First-principles data

In$_6$Te$_5$S, sheet / DFT-LDA (remark: doubtful) / electron affinity χ: 4.29 eV
WSSe (R3m, no. 160), sheet, 2L / PBE+D3(BJ) (remark: doubtful) / electron affinity χ: 3.28 eV
alpha-GeS, sheet, 3L / vdW-DF-cx / electron affinity χ: 3.65 eV [experiment: GeS (Pnma): electron affinity = 4.11 eV (photoemission ionisation energy minus band gap)]
ordered Mg₀.₅Cd₀.₅Cl₂ (C2/m, No. 12) / DFT (r2SCAN) (remark: doubtful: it includes the strain energy of another functional's geometry) / ΔE$_f$: -1.74 eV/atom
TiNbCN (P4/mmm, no. 123) / DFT (PBEsol) / bulk elastic modulus: 308 GPa
wurtzite ZnS (P6$_3$mc, no. 186) / DFT (r2SCAN) / ΔE$_f$: -1.00 eV/atom [experiment: ZnS (zinc blende, F-43m): formation enthalpy = -49.2 kcal/mol (298 K)]
HfZr$_2$TiS$_8$ (Amm2, no. 38), sheet, 2L / MACE-MPA-0+D3(BJ) (machine-learned potential) / cleavage energy E$_{cl}$: 0.36 J m-2
Fe$_2$CoPd (P4/mmm, no. 123) / DFT (PBE) / unit-cell parameter a: 2.744 angstrom / c lattice constant: 6.740 angstrom / density: 9.063 g/cm3 / average nearest-neighbor distance ⟨d$_{NN}$⟩: 2.515 angstrom / separation of the closest pair of atoms: 2.457 angstrom
Ge$_2$Si (Cm, no. 8), neutral silicon on the germanium site (Si$_\text{Ge}$) (next to 4 Ge), 30-atom supercell / DFT (PBE) / mean outward NN displacement Δr around the defect: -0.045 angstrom / max. displacement of host atoms: 0.046 angstrom
HfReSi(10$\bar{1}$0) surface (P$\bar{6}$2m, no. 189), film thickness 6.0 Å / DFT (PBEsol) / E$_{surf}$: 3.05 J m-2
ZnV$_2$O$_6$ (C2, no. 5), neutral hydrogen interstitial (H$_\text{i}$), 36-atom supercell / DFT (r2SCAN) / cell spin magnetic moment: 1 μB / highest spin magnetic moment among all atomic sites: 0.687 μB
MgCuAl$_2$, (001) film, around 7 angstroms thick, outermost aluminum swapped out for zinc / DFT (PBE) / WF: 4.01 eV
monoclinic InGaO$_3$(100) surface (C2/m, no. 12), film thickness 12.7 Å / DFT-LDA / computed minimum direct energy gap: 1.807 eV [experiment: bulk InGaO3 (β-Ga2O3 type, C2/m): band gap = 3.3 eV (approximate)]
CuPt-ordered GaAlAs2 (R3m), (11-20) surface, 6.1 Å film / PBE+D3(BJ) / electron affinity χ: 4.84 eV
Ge$_5$Si (R3, no. 146), neutral vacancy on the germanium sublattice (V$_\text{Ge}$) (site 6 of 6), 24-atom simulation cell, Ge-rich chemical potentials / RPBE (remark: doubtful) / ΔE$_f$: 2.31 eV
zinc blende InSb(110) surface (F$\bar{4}$3m, no. 216), film thickness 9.4 Å / DFT (PBE) / ionization potential (IP): 4.57 eV [experiment: ionisation energy = 4.77 eV (single crystal, (110) face, photoelectric threshold)]
MgCo$_2$(10$\bar{1}$0) surface (P6$_3$/mmc, no. 194), film thickness 4.1 Å / DFT (PBEsol) / magnetization M: 1.00 μB per atom
RuCo$_2$(0001) surface (P$\bar{3}$m1, no. 164), film thickness 12.5 Å / vdW-DF-C09 / WF: 4.90 eV
Al$_2$PAs(11$\bar{2}$0) surface (R3m, no. 160), film thickness 15.8 Å / DFT (PBEsol) / electron affinity χ: 4.51 eV
Ga8Se7S (Cm) / HSE06@PBE / computed VBM–CBM gap: 1.57 eV
Al$_3$In (Pm$\bar{3}$m, no. 221) / SevenNet-0 (machine-learned potential) / enthalpy of mixing ΔH$_{mix}$ with respect to pure Fm$\bar{3}$m aluminum and Fm$\bar{3}$m indium: 162.1 meV per atom
MoN(11$\bar{2}$0) surface (P6$_3$/mmc, no. 194), film thickness 5.7 Å / AM05 (remark: doubtful: it includes the strain energy of another functional's geometry) / E$_{surf}$: 2.62 J m-2
orthorhombic SrZrO$_3$(100) surface (Pnma, no. 62), film thickness 5.9 Å / hybrid DFT (HSE06) / ionization potential (IP): 6.04 eV
NaLiTi$_2$O$_4$(010) surface (C2/m, no. 12), film thickness 4.4 Å / DFT-LDA / density of electronic states g(E) within roughly 0.2 eV on either side of the Fermi level: 0.159 states/eV per atom
AuCuSn$_2$ (Pnnm, no. 58) / MACE-MPA-0 (machine-learned potential) / bulk elastic modulus: 74 GPa
PtSSe, phosphorus substituting for selenium (P$_\text{Se}$) in a sheet, site fraction 1/12 / DFT (PBE) (remark: doubtful) / WF: 5.19 eV
cubic InN(110) surface, film thickness 5.4 Å / DFT (PBE) / E$_{surf}$: 1.32 J m-2
BaNi2AsP (I4mm), (100) surface, 4.0 Å film / DFT (PBEsol) / WF: 4.50 eV
KSbSe$_2$(001) surface (P2/c, no. 13), film thickness 18.8 Å / rev-vdW-DF2 (remark: doubtful: it includes the strain energy of another functional's geometry) / E$_{surf}$: 0.23 J m-2
InGa$_2$SbAs$_2$(11$\bar{2}$0) surface (P3m1, no. 156), film thickness 10.7 Å / hybrid DFT (HSE06) / ionization potential (IP): 5.19 eV
Cs$_2$Ag$_2$I$_3$Cl$_3$ (Fmm2, no. 42) / DFT (PBE) (remark: doubtful) / average nearest-neighbor distance ⟨d$_{NN}$⟩: 2.802 angstrom / c lattice constant: 11.30 angstrom
Y$_2$AlSi$_2$(100) surface (Immm, no. 71), film thickness 4.1 Å / DFT-LDA (remark: doubtful) / density of electronic states g(E) within roughly 0.2 eV on either side of the Fermi level: 0.504 states/eV per atom